{"formula": "BaCaNb2O6", "sg": "P4/mmm", "xc": "PBEsol", "mean atomic volume [Å^3/atom]": 13}
{"formula": "BaSrRuO4", "sg": "I4mm", "xc": "PBEsol", "mean atomic volume [Å^3/atom]": 14}
{"formula": "Si2TaTi", "sg": "Cmmm", "xc": "LDA", "mean atomic volume [Å^3/atom]": 15}
{"formula": "L12 ZrIr3", "sg": "Pm-3m", "xc": "RPBE", "mean atomic volume [Å^3/atom]": 16, "experiment": "volume 15.29 Å³/atom (diffraction)"}
{"formula": "MoO6Re", "sg": "P6/mmm", "case": "+3% (10-10) biaxial strain", "xc": "PET-MAD-S 1.6 (machine-learned potential)", "mean atomic volume [Å^3/atom]": 15}
{"formula": "yttrium orthoaluminate", "sg": "R32", "case": "+2% (0001) biaxial strain", "xc": "r2SCAN", "mean atomic volume [Å^3/atom]": 12, "experiment": "unstrained YAlO3 (P63/mmc): volume 12.34 Å³/atom (diffraction)"}
{"formula": "NbSSe3W", "sg": "P3m1", "xc": "GFN1-xTB (tight binding)", "remark": "doubtful: it relaxed to a cell whose proportions differ from the given one's by over 8%", "mean atomic volume [Å^3/atom]": 18}
{"formula": "GaNb2AsS4", "sg": "P-3m1", "xc": "PET-OMat-S (machine-learned potential)", "mean atomic volume [Å^3/atom]": 20}
{"formula": "B2O6ScY", "sg": "R-3", "case": "+3% (0001) biaxial strain", "xc": "PET-OMat-S (machine-learned potential)", "mean atomic volume [Å^3/atom]": 11}
{"formula": "KLaZr2O6", "sg": "Pmm2", "xc": "PBE", "mean atomic volume [Å^3/atom]": 15}
{"formula": "Mo7Ti", "sg": "C2/m", "xc": "RPBE", "mean atomic volume [Å^3/atom]": 16}
{"formula": "CoNi3Si8", "sg": "C2/m", "xc": "PBEsol", "mean atomic volume [Å^3/atom]": 13}